Mg3Zn2O5 (R-3m), Bi substituting for Zn, 1 in 14 by PBEsol → length of lattice vector a 3.022 Å, cell parameter along the c axis 37.14 Å, ⟨dNN⟩ (dopant site, 6-fold coordination) 2.316 Å, change in cell volume per atom 3.108 %
As2Cu2Mg3Te (P4/mmm, #123), neutral magnesium vacancy (6-fold site), 32-atom supercell by PBEsol → density of states within about 0.4 eV of the Fermi energy 0.375 states/eV per atom
Al2CuS4, aluminum-site germanium (4-fold site) in a sheet, sublattice concentration 1/8 by AM05 (remark: doubtful: it includes the strain energy of another functional's geometry) → substitution energy 1.80 eV
BiLi2NbO6 (R3, #146) by PBE → length of lattice vector a 5.280 Å, cell parameter along the c axis 14.17 Å, D_calc 5.995 g/cc, mean nearest-neighbor separation 1.985 Å, average nearest-neighbor distance around Li (CN = 3) 2.030 Å
F3HMgZn (Cmcm, #63) by PBEsol → static dielectric constant κ 9.1
InGa3As2Sb2 (R3m) by PET-OMat-S (machine-learned potential) → bulk modulus B0 48 GPa
orthorhombic barium fluoride (Pnma, #62) by PBE → cell volume per atom 18.7 Å3/atom; vs expt.: BaF2 (Fm-3m): volume = 19.86 Å³/atom (diffraction)
CoMoNi3Si7 (R3m, #160), neutral cobalt self-interstitial, 36-atom supercell by LDA → density of states within about 0.4 eV of the Fermi energy 0.408 states/eV per atom
AlInO4Zn (R3m, #160) by PBE → length of lattice vector a 3.292 Å, cell parameter along the c axis 25.92 Å, D_calc 5.552 g/cc, mean nearest-neighbor separation 1.968 Å, shortest nearest-neighbor distance 1.895 Å
Ir2MgSi (Fm-3m, #225) by r2SCAN → formation energy per atom -0.61 eV per atom
GaPSe4 (I-4, #82) by HSE06@PBE → calculated bandgap 2.36 eV
orthorhombic tridymite (silica) (C222_1, #20), (1 1 0) surface plane, t_film = 13.2 Å by HSE06@PBE → calculated direct band gap 3.478 eV; vs expt.: bulk SiO2 (P42/mnm): optical gap = 8.75 eV (single crystal, 290 K, optical absorption threshold)
rock-salt vanadium carbide, (0 0 1) surface plane, t_film = 4.2 Å by PBE → electron work function 3.93 eV; vs expt.: VC (Fm-3m): work function = 3.85 eV (298 K)
Hf5N6Zr (C2/m, #12), nitrogen-site selenium (next to 5 Hf and 1 Zr), 8.33% Se doping by revPBE → density of states within about 0.4 eV of the Fermi energy 0.296 states/eV per atom
ScTaO4 (P-1), (010) surface, 15.3 Å film by HSE06 → calculated bandgap 3.39 eV
B1 scandium nitride, neutral scandium vacancy, in the nitrogen-rich limit, using a cell of 32 atoms by PET-MAD-S 1.6 (machine-learned potential) → formation energy E_f 4.32 eV